[r²SCAN] Zn2Si2SbP3 (space group C2, no. 5): formation energy from the elements = -0.26 eV per atom
[rev-vdW-DF2] NbSe5 (space group C2/m, no. 12), spin-restricted: formation energy from the elements = -0.38 eV per atom
[r²SCAN] Ag4GeTe4 (space group Cmcm, no. 63): formation energy from the elements = -0.05 eV per atom
[r²SCAN] Nb13In3 (space group Fm-3, no. 202): formation energy from the elements = -0.07 eV per atom
[r²SCAN] delafossite YCuO2 (space group R-3m): formation energy from the elements = -2.59 eV per atom
[r²SCAN] Ni3RhSi4 (space group Pm, no. 6): formation energy from the elements = -0.56 eV per atom
[GGA-PBEsol] ε-Fe2N-type W2C: formation energy from the elements = -0.07 eV per atom; vs measured: W2C (hexagonal): formation enthalpy = -26.4 kJ/mol (298 K)
[r²SCAN] FeGa3 (space group P42/mnm): formation energy from the elements = -0.10 eV per atom; vs measured: formation enthalpy = -99.2 kJ/mol (powder, 298 K, direct synthesis calorimetry)
[r²SCAN] VMo3 (space group Fm-3m): formation energy from the elements = -0.11 eV per atom
[GGA-PBEsol] PtCuGa4 (space group P4/mmm): formation energy from the elements = -0.35 eV per atom
[r2SCAN0] GaSiO3 (space group I41/a): formation energy from the elements = -2.45 eV per atom
[r²SCAN] Sr2MgWO6 (space group I4/m, no. 87): formation energy from the elements = -3.02 eV per atom